Computed values

Q: What does DFT-r2SCAN give for Rb4Pt3S5 [R3c]?
A: The average volume per atom is 28 Å3/atom.

Q: What does DFT-r2SCAN give for Co4Sn6Te3S3 [R-3]?
A: The average volume per atom is 21 Å3/atom.

Q: What does DFT-r2SCAN give for Ag2CuPSe4 [Pmn21]?
A: The average volume per atom is 23 Å3/atom.

Q: What does DFT-r2SCAN give for La2SrSi6ON10 [P4bm, #100]?
A: The average volume per atom is 13 Å3/atom.

Q: What does DFT-r2SCAN give for HfMgSb2O8 [Immm, #71]?
A: The average volume per atom is 12 Å3/atom.

Q: What does DFT-r2SCAN give for Zr3N2 [R-3c, #167]?
A: The average volume per atom is 14 Å3/atom.

Q: What does DFT-r2SCAN give for Al2Yb2O5 [Pnma, #62]?
A: The average volume per atom is 11 Å3/atom.

Task: estimate the DFT-r2SCAN result for Pt7ScCa2P3 [I-4m2, #119].
Answer: average volume per atom 17 Å3/atom

Q: What does DFT-r2SCAN give for AlSc3La4O12 [P2_1/c, #14]?
A: The average volume per atom is 13 Å3/atom.

Task: estimate the r2SCAN+rVV10 result for GeSi5 [I-4m2, #119].
Answer: average volume per atom 20 Å3/atom

Task: estimate the r2SCAN+rVV10 result for HgSe2 [Pa-3, #205].
Answer: average volume per atom 25 Å3/atom

Q: What does DFT-HSE06 give for SrN2O6 [Pa-3, #205]?
A: The average volume per atom is 13 Å3/atom.
Experimentally, it has a volume of 13.23 Å³/atom (diffraction).